First-principles data

WC predicts that a sheet of TaSe2 (+1% uniaxial strain in its plane, at right angles to a shortest lattice vector) has a near-Fermi-level density of states (DOS, window half-width ≈ 0.2 eV) of 0.798 states/eV per atom, a strain energy Es of 0.888 meV atom⁻¹ and a 2D uniaxial stress σ (positive in tension) of 0.897 N/m.
GFN1-xTB (tight binding) predicts that SnSi5C6 [P3m1] (remark: without LO-TO splitting) has a highest-frequency Γ mode without LO–TO splitting of 880 cm⁻¹.
DFT-PBEsol gives NiSi (nickel silicide) [Pmmn] (+1% uniaxial deformation along [010]) a distance from Si to its farthest first-shell neighbor of 2.371 Å.
DFT-PBE predicts that Al2Ga2GeO8 [Cm] (biaxial ε∥ = +0.8%, (001) plane) has a lattice parameter a of 12.25 Å, a b-axis lattice constant of 3.019 Å, a c of 9.372 Å, a mass per unit volume of 4.616 g/cc, an average nearest-neighbour interatomic distance of 1.848 Å and a d_min(Al–first shell) of 1.780 Å.
DFT-PBEsol predicts that cubic perovskite PbSnO3 [Pm-3m] (at 5 GPa) has a volume per atom of 13.1 Å3/atom. In the lab, PbSnO3 (Fd-3m) at ambient pressure shows a volume of 15.39 Å³/atom (diffraction).
DFT-PBE gives W3Fe20C6 (tungsten iron carbide) [Fm-3m] a largest local magnetic moment (spin contribution) of 1.960 μB.
DFT-PBEsol gives FeNi [Pm-3m] (on the lattice of FePd) a total magnetic moment per atom of 1.84 μB/atom. Experiment gives unstrained Fe0.5Ni0.5 (alloy, Fm-3m) a saturation moment per atom of 1.65 μB (magnetisation).
DFT (LDA) predicts that Mo2Se3Te [P-3m1] (remark: doubtful: it includes the strain energy of another functional's geometry) has a formation energy per atom of -0.58 eV atom⁻¹.
DFT-PBEsol gives the Fe-Ni compound FeNi2 [I4/mmm] a near-Fermi-level density of states (DOS, window half-width ≈ 0.2 eV) of 0.844 states/eV per atom, a ⟨vF⟩ of 3.607 10⁵ m/s, a spin polarization P close to the Fermi level of -57.23 % and a largest local magnetic moment (spin contribution) of 2.644 μB.
PET-MAD-S 1.6 (machine-learned potential) predicts that B11 CuTi (under 1.5 GPa) (remark: without LO-TO splitting) has a highest-frequency Γ mode without LO–TO splitting of 309 cm⁻¹.
PET-OMat-S (machine-learned potential) gives Al6PAs2Sb3 [P3m1] (remark: without LO-TO splitting) a highest-frequency Γ mode without LO–TO splitting of 418 cm⁻¹.
DFT-PBE predicts that NbTa2Si3C6 [P3m1] has a near-Fermi-level density of states (DOS, window half-width ≈ 0.4 eV) of 0.330 states/eV per atom.
r²SCAN+D3(BJ) gives Mo4S4SeTe3 [Pm] (biaxial ε∥ = +0.5%, (001) plane) a volume per atom of 21.6 Å3/atom.
PBE+D3(BJ) gives CoSnH3 [Cmcm] (-1.5% uniaxial strain along [001]) a volume per atom of 9.9 Å3/atom.
DFT-PBEsol gives SnSiGe2 [P3m1] (remark: doubtful: it includes the strain energy of another functional's geometry) a formation energy per atom of 0.09 eV atom⁻¹.
PBE+D3(BJ) predicts that NbW3S8 (niobium tungsten sulfide) [P-6m2] (+1% uniaxial deformation along [0001]) has a mean lateral strain ε_lat of -0.031 %.